Calculated properties

Li2AuSn2 (space group I41/amd) | r2SCAN | cell volume per atom 20.8 Å3/atom
zinc titanium tungsten oxide ZnTiWO6 (space group P3, no. 143) | HSE06 | cell volume per atom 11.1 Å3/atom
AgBiS2 (space group C2/c) | r2SCAN | cell volume per atom 23.6 Å3/atom [experimental value: AgBiS2 (P-3m1): volume = 22.79 Å³/atom (diffraction)]
barium gadolinium oxide BaGd2O4 (space group Pnma, no. 62) | r2SCAN | cell volume per atom 16.1 Å3/atom
MgZnSb2 (space group Pca21) | r2SCAN | cell volume per atom 26.4 Å3/atom
AuAlO2 (space group P42/mmc) | r²SCAN+rVV10 | cell volume per atom 13.5 Å3/atom
scandium hafnium nitride Sc3HfN4 (space group C2/m, no. 12) | r2SCAN | cell volume per atom 11.4 Å3/atom
KBa2CrNbReO9 (space group P63/mmc) | r2SCAN | cell volume per atom 13.0 Å3/atom
intermetallic ZnGa3 (space group Cm, no. 8) | r2SCAN | cell volume per atom 18.6 Å3/atom
MnPt2Be2 (space group Immm) | r2SCAN | cell volume per atom 12.8 Å3/atom
lanthanum nickel oxide LaNi3O6 (space group C2/m, no. 12) | r²SCAN+U | cell volume per atom 12.2 Å3/atom
terbium hafnium oxide Tb2Hf2O7 (space group Fd-3m, no. 227) | r2SCAN | cell volume per atom 13.1 Å3/atom
strontium calcium cobalt nitride SrCa2Co3N3 (space group Pmmm, no. 47) | r2SCAN | cell volume per atom 15.6 Å3/atom
Al4As2S3 (space group Pca21) | r2SCAN | cell volume per atom 22.7 Å3/atom
Y4MnGa12 (space group Im-3m) | r2SCAN | cell volume per atom 18.5 Å3/atom
ordered Sn0.5Ge0.5Se (space group P2_1/c, no. 14) | r²SCAN+rVV10 | cell volume per atom 25.5 Å3/atom
intermetallic HfZr5Ni3 (space group Fmmm, no. 69) | r2SCAN | cell volume per atom 18.2 Å3/atom
Be3GaAsTe3 (space group P3m1) | r²SCAN+rVV10 | cell volume per atom 22.5 Å3/atom
LuYO2S (space group P3m1, no. 156) | r2SCAN | cell volume per atom 15.9 Å3/atom
LiSm2IrO6 (space group P21/c) | r2SCAN | cell volume per atom 11.7 Å3/atom [experimental value: volume = 11.79 Å³/atom (diffraction)]
copper scandium sulfide CuScS2 (space group P6_3mc, no. 186) | r2SCAN | cell volume per atom 18.1 Å3/atom [experimental value: CuScS2 (P3m1): volume = 18.40 Å³/atom (diffraction)]
type-II clathrate Si (space group Fd-3m, no. 227) | r2SCAN | cell volume per atom 23.2 Å3/atom [experimental value: Si (Ia-3): volume = 18.26 Å³/atom (diffraction)]
hafnium zirconium nitride Hf5Zr2N2 (space group C2/m, no. 12) | r2SCAN | cell volume per atom 18.2 Å3/atom
iron ruthenium beryllium silicide Fe5RuBe4Si6 (space group I4/mmm, no. 139) | r2SCAN | cell volume per atom 10.0 Å3/atom